Q: What does r2SCAN+rVV10 give for Cr2Bi3 (Immm)?
A: The maximum local magnetic moment is 3.41 μB, the saturation magnetization is 0.00 T, the unsigned degree of spin polarisation at E_F is 0.00 % and the energy gain of the FM state over the most stable alternative spin configuration is -310 meV per magnetic atom.

Task: estimate the r2SCAN result for Sr6Ge (Pm, monoclinic).
Answer: maximum local magnetic moment 0.06 μB, saturation magnetization 0.00 T and unsigned degree of spin polarisation at E_F 0.00 %

Q: What does r2SCAN give for MnBe3 (P-4m2, tetragonal)?
A: The maximum local magnetic moment is 3.16 μB, the saturation magnetization is 0.00 T, the unsigned degree of spin polarisation at E_F is 0.00 % and the energy gain of the FM state over the most stable alternative spin configuration is -91 meV per magnetic atom.

Q: What does r2SCAN give for Ba2Ti2O5 (P4/mmm)?
A: The maximum local magnetic moment is 0.32 μB, the saturation magnetization is 0.00 T, the unsigned degree of spin polarisation at E_F is 0.00 % and the energy gain of the FM state over the most stable alternative spin configuration is -14 meV per magnetic atom.

Q: What does r2SCAN+U give for NbV2O6 (P21/c, monoclinic) (remark: the magnetic order is undecided)?
A: The maximum local magnetic moment is 1.43 μB, the saturation magnetization is 0.36 T and the energy gain of the FM state over the most stable alternative spin configuration is 0.0 meV per magnetic atom.

Task: estimate the r2SCAN result for GeRuSiO6 (P42nm, tetragonal).
Answer: maximum local magnetic moment 1.10 μB, saturation magnetization 0.00 T and energy gain of the FM state over the most stable alternative spin configuration -17 meV per magnetic atom

Task: estimate the r2SCAN result for LiCoTe (F-43m).
Answer: maximum local magnetic moment 1.91 μB, saturation magnetization 0.39 T, unsigned degree of spin polarisation at E_F 100 % and energy gain of the FM state over the most stable alternative spin configuration 7 meV per magnetic atom

Q: What does r2SCAN+rVV10 give for Mo3Te5 (Cm, monoclinic) (remark: the magnetic order is undecided)?
A: The maximum local magnetic moment is 0.29 μB, the saturation magnetization is 0.02 T, the unsigned degree of spin polarisation at E_F is 3 % and the energy gain of the FM state over the most stable alternative spin configuration is 0.0 meV per magnetic atom.

Q: What does r2SCAN give for Li2Cu2O3 (Ama2, orthorhombic) (remark: the magnetic order is undecided)?
A: The maximum local magnetic moment is 0.47 μB, the saturation magnetization is 0.10 T, the unsigned degree of spin polarisation at E_F is 70 % and the energy gain of the FM state over the most stable alternative spin configuration is 0.0 meV per magnetic atom.

Q: What does r2SCAN+rVV10 give for V2OS3 (P-1) (remark: the magnetic order is undecided)?
A: The maximum local magnetic moment is 1.01 μB, the saturation magnetization is 0.24 T, the unsigned degree of spin polarisation at E_F is 90 % and the energy gain of the FM state over the most stable alternative spin configuration is 0.0 meV per magnetic atom.

Q: What does r2SCAN+rVV10 give for Mg2Fe2Se5 (P21/m)?
A: The maximum local magnetic moment is 3.65 μB, the saturation magnetization is 0.00 T, the unsigned degree of spin polarisation at E_F is 0.00 % and the energy gain of the FM state over the most stable alternative spin configuration is -164 meV per magnetic atom.

Task: estimate the r2SCAN result for SrCrCoPdP3 (Pnma, orthorhombic).
Answer: maximum local magnetic moment 2.48 μB, saturation magnetization 0.00 T and unsigned degree of spin polarisation at E_F 0.00 %

Q: What does r2SCAN give for BaScCo3 (P4/nmm, tetragonal)?
A: The maximum local magnetic moment is 1.95 μB, the saturation magnetization is 0.40 T, the unsigned degree of spin polarisation at E_F is 57 % and the energy gain of the FM state over the most stable alternative spin configuration is 13 meV per magnetic atom.

Q: What does HSE06 give for La3Ni2O7-2222 (Cmcm, orthorhombic) (remark: the magnetic order is undecided)?
A: The maximum local magnetic moment is 1.63 μB and the saturation magnetization is 0.00 T.
As measured, it has an ordered moment of 0.66 μB (powder, for Ni, 4 K, muon spin rotation).

Task: estimate the r2SCAN result for KSrTaTcO6 (Cmmm, orthorhombic).
Answer: maximum local magnetic moment 1.39 μB and energy gain of the FM state over the most stable alternative spin configuration -390.6 meV per magnetic atom

Task: estimate the r2SCAN+U result for CuMoO4 (P21, monoclinic).
Answer: maximum local magnetic moment 0.70 μB, saturation magnetization 0.00 T and energy gain of the FM state over the most stable alternative spin configuration -1 meV per magnetic atom